First-principles data

beta-HgS by GGA-PBEsol -> mean atomic volume 25.5 Å³/atom [measured: volume 25.05 Å³/atom (diffraction)]
Sc2O2Se (I4/mmm) by GGA-PBE -> lowest zone-centre optic mode frequency (negative when imaginary) -29.37 cm-1
cubic perovskite PbSnO₃ (Pm3̄m) by revPBE -> mean atomic volume 14.7 Å³/atom [measured: PbSnO3 (Fd-3m): volume 15.39 Å³/atom (diffraction)]
β-quartz GeO₂ (P6₂22) by GGA-PBE -> formation energy from the elements -1.50 eV atom⁻¹ [measured: GeO2 (phase not stated): formation enthalpy -131.7 kcal/mol (298 K)]
CaPbHf₂O₆ (P4/mmm) by GGA-PBEsol -> arithmetic mean of the Voigt and Reuss shear moduli 83.73 GPa, isotropic Young's modulus in the Voigt–Reuss–Hill (VRH) scheme 217.3 GPa, C11 371.5 GPa, C12 82.46 GPa, C13 82.51 GPa
RuCo₃GeSi₃ (R3), uniaxial strain ∥ [112̄0]: -0.8% by PET-OMat-S (machine-learned potential) -> strain energy 0.558 meV per atom, axial stress under uniaxial loading (tensile positive) -1.918 GPa
CdSe (P3₂21) by PBE+D3(BJ) (remark: doubtful) -> mean nearest-neighbor separation 2.639 angstrom, c-axis lattice parameter 9.843 angstrom, mean bond length between the Cd site and its 2 nearest neighbours 2.639 angstrom
Li2AuGe (F-43m), at 1.5 GPa by r²SCAN -> density of states within about 0.2 eV of the Fermi energy 0.244 states/eV per atom, average band velocity magnitude at E_F 10.17 10⁵ m/s
pyrite-type OsS₂ by GGA-PBE -> theoretical band gap 0.00 eV [measured: optical gap 2.0 eV (pyrite, polycrystal)]
2H-SnS₂, pressure: 1.5 GPa by PBE+D3(BJ) -> relative volume change -4.324 %
Ru₂Co (P3̄m1) by r²SCAN -> density of states within about 0.2 eV of the Fermi energy 0.937 states/eV per atom, spin polarization around the Fermi energy -11.33 %, largest atomic spin magnetic moment 1.795 Bohr magnetons
AuAlTe₂ (P3m1) by SevenNet-0 (machine-learned potential) -> formation energy from the elements -0.30 eV atom⁻¹
HfZrTi2N4 (Cmme) by PW91 -> density of states within about 0.4 eV of the Fermi energy 0.394 states/eV per atom
TiGe3O8 (Immm) by GGA-PBE -> theoretical min. direct gap 1.595 eV
marcasite FeS₂ (Pnnm), (001) in-plane biaxial strain of +3% by GGA-PBE (remark: doubtful) -> low-frequency dielectric constant 29.6 [measured: unstrained FeS2 (Pa-3): static permittivity 24.11]
BiGe2SbS5, sheet, +0.75% biaxial strain in its plane by r²SCAN -> mean nearest-neighbor separation 2.708 angstrom, thickness between the outermost atoms 12.71 angstrom, smallest first-neighbour distance of sulfur 2.664 angstrom, first-shell S bond distance (max.) 2.983 angstrom
Pt₂RhCu₉ (P4/mmm) by LAK (remark: doubtful: it includes the strain energy of another functional's geometry) -> formation energy from the elements -0.09 eV atom⁻¹
CoPd (P4/mmm), +1% biaxial strain in the (001) plane by GGA-PBEsol -> ε_zz (z normal to the (001) plane) -1.092 %
Hf3Ti2Si3 (P63/mcm) by r²SCAN -> formation energy from the elements -0.87 eV atom⁻¹
Cs₂CdPbBr₆ (Fm3̄m) by LAK -> harmonic average of the effective mass of holes over crystal directions 0.561 m_e
ordered In₀.₂₅Ga₀.₇₅Se₀.₅S₀.₅ (P3m1), uniaxial strain ∥ [112̄0]: +2% by PBE+D3(BJ) -> electron effective mass 0.13 m_e
Cd₃SeTe₂ (I4̄m2) by PET-OMAD-S (machine-learned potential) -> mean atomic volume 32.1 Å³/atom
ordered Hf₀.₅Zr₀.₅S₁.₅Se₀.₅ (P3m1), uniaxial strain ∥ [0001]: +2% by LDA (remark: doubtful: the gap is so narrow that the bands may be inverted) -> harmonic average of the effective mass of holes over crystal directions 0.274 m_e
ordered Mg₀.₇₅Cd₀.₁₂₅Zn₀.₁₂₅Se (Cmmm) by HSE06@PBE -> theoretical band gap 1.12 eV
ordered Si₀.₅Sn₀.₅ (Imm2), (001) in-plane biaxial strain of +2.4% by MACE-MPA-0 (machine-learned potential) -> mean atomic volume 27.8 Å³/atom
ordered Mg₀.₅Zn₀.₅SnO₂ (P4/nmm) by optB86b-vdW -> theoretical min. direct gap 1.625 eV
BaCu2O2 (I41/amd), -4.5% biaxial strain in the (100) plane by mBJ -> harmonic average of the effective mass of holes over crystal directions 1.021 m_e
cubic GaSb, +3% uniaxial deformation along [111], cell otherwise fixed by PET-OMAD-S (machine-learned potential) -> strain energy 7.183 meV per atom, axial stress under uniaxial loading (tensile positive) 2.650 GPa
ordered Y₂In₂Al₀.₅Ga₀.₅N₅ (Pm) by HSEsol -> theoretical min. direct gap 2.678 eV
TaTiSi₂ (Cmmm), (001) plane strained biaxially by -3%, remaining dimensions unchanged by GGA-PBEsol -> mean nearest-neighbor separation 2.521 angstrom, smallest first-neighbour distance of titanium 2.500 angstrom, first-shell Ti bond distance (max.) 2.837 angstrom
Zr3TaS8 (P2/m) by GGA-PBE (remark: doubtful: the average over energy may be far from the value at the Fermi level itself, and can even change the other way) -> density of states within about 0.4 eV of the Fermi energy 0.275 states/eV per atom
Ba₂Hf₂P₃Cl₃ (P6̄m2), (0001) in-plane biaxial strain of -1.5% by PET-OMAD-S (machine-learned potential) -> strain energy 2.225 meV per atom, average in-plane stress (tensile positive) -1.035 GPa